Simulation summary

| Crystal | Symmetry | Case | experiment | Method | Result |
|---|---|---|---|---|---|
| ZnFe2Se4 | I-42m, tetragonal | - | - | r2SCAN | formation energy from the elements -0.47 eV atom⁻¹ |
| wurtzite InP | - | - | InP (P63mc): band gap = 1.42 eV (nanostructure, 300 K, photoluminescence) | GW (G0W0 from r²SCAN) | calculated electronic band gap 1.46 eV |
| Li3GaAs2 | Pn-3m | - | - | r2SCAN | total magnetic moment per atom 0.00 μB/atom |
| Gd2LuH3S3 | P-6m2, hexagonal | - | - | r2SCAN | largest atomic magnetic moment 6.82 μB; magnetisation μ_0M 0.00 T; min(E_non-FM) − E_FM -3 meV per magnetic atom |
| YNi4B | P6/mmm, hexagonal | - | - | r2SCAN | shear modulus 84 GPa; Young's modulus E 216 GPa |
| NaMnCl3 | R3c, rhombohedral | - | NaMnCl3 (R-3): volume = 23.36 Å³/atom (diffraction) | r²SCAN+U | cell volume per atom 23.0 Å^3/atom |
| LiCo3CrO5 | C2 | - | - | r²SCAN+U | largest atomic magnetic moment 2.60 μB; magnetisation μ_0M 1.13 T; min(E_non-FM) − E_FM -17 meV per magnetic atom |
| Al2SeS2 | C2/c, monoclinic | - | - | HSE06 | total magnetic moment per atom 0.00 μB/atom |
| CaFeN2 | Pna21, orthorhombic | - | - | r2SCAN | cell volume per atom 13.4 Å^3/atom |
| La2Ru2Cl | P-6m2, hexagonal | - | - | r²SCAN+rVV10 | calculated electronic band gap 0.00 eV |
| Gd2Ta3CN4 | P63/mmc, hexagonal | - | - | r2SCAN | largest atomic magnetic moment 6.87 μB; magnetisation μ_0M 0.00 T; absolute DOS spin polarization at E_F 0.0 %; min(E_non-FM) − E_FM -2 meV per magnetic atom |
| ThTe | P-6m2, hexagonal | - | - | r2SCAN | formation energy from the elements -1.24 eV atom⁻¹ |
| aragonite CaCO3 | Pnma | - | - | PBE | calculated direct band gap 4.24 eV |
| beta-CrO(OH) | Pmn21, orthorhombic | - | - | r²SCAN+U+rVV10 | total magnetic moment per atom 0.00 μB/atom |
| CsAgP2 | C2/m, monoclinic | - | - | HSE06 | calculated electronic band gap 0.69 eV |
| B2 LuIr | - | - | - | r2SCAN | shear modulus 51 GPa; Young's modulus E 139 GPa |
| YScSe3 | Pnma, orthorhombic | - | - | r²SCAN+rVV10 | formation energy from the elements -2.03 eV atom⁻¹ |
| ilmenite-type MgSnO3 | R-3 | - | - | vdW-DF-cx | total magnetic moment per atom 0.00 μB/atom |
| HfBr3 | P63/mcm | - | - | rVV10 | crystallographic density D_x 5.71 g cm⁻³; electronic density of states at the Fermi level N(E_F) 0.48 per eV per atom |
| NaLu2HF6 | C2/m, monoclinic | - | - | HSE06 | calculated electronic band gap 6.41 eV |
| FeRh3 | I4/mmm, tetragonal | - | - | r2SCAN | formation energy from the elements -0.09 eV atom⁻¹ |
| Ni3Pd3SiAs2 | P-62m | - | - | r2SCAN | cell volume per atom 13.4 Å^3/atom |
| tetragonal MnFeAs | P4/nmm | - | - | r2SCAN | crystallographic density D_x 7.02 g cm⁻³; energy above the lowest-energy combination of other phases 7 meV per atom; E_coh 3.88 eV atom⁻¹; electronic density of states at the Fermi level N(E_F) 0.04 per eV per atom |
| Be3O(CN2)2 | P-3m1, trigonal | - | - | r2SCAN | cell volume per atom 7.5 Å^3/atom |
| Mn2Th3Ge2O4 | I4/mmm, tetragonal | - | - | HSE06 | E_g (HSE06) 0.38 eV |
| RbLu2Cl6 | Fm-3m, cubic | - | - | r2SCAN | total magnetic moment per atom 0.00 μB/atom |
| Cu2Fe4S7 | C2, monoclinic | - | - | r2SCAN | calculated direct band gap 0.74 eV |
| Lu2In | P63/mmc, hexagonal | - | - | r2SCAN | cell volume per atom 25.9 Å^3/atom |
| NiAlSi | I4/mmm, tetragonal | without spin polarization | - | r2SCAN | calculated electronic band gap 0.00 eV |
| Cr3MnB2 | F222 | - | - | r2SCAN | crystallographic density D_x 6.92 g cm⁻³; energy above the lowest-energy combination of other phases 64 meV per atom; E_coh 4.58 eV atom⁻¹; electronic density of states at the Fermi level N(E_F) 0.56 per eV per atom |
| CuInF6 | P42nm, tetragonal | - | - | HSE06 | cell volume per atom 13.4 Å^3/atom |
| Ba2Mn2Sb2O | P63/mmc, hexagonal | - | - | r²SCAN+rVV10 | crystallographic density D_x 5.64 g cm⁻³; energy above the lowest-energy combination of other phases -40 meV per atom; E_coh 4.23 eV atom⁻¹ |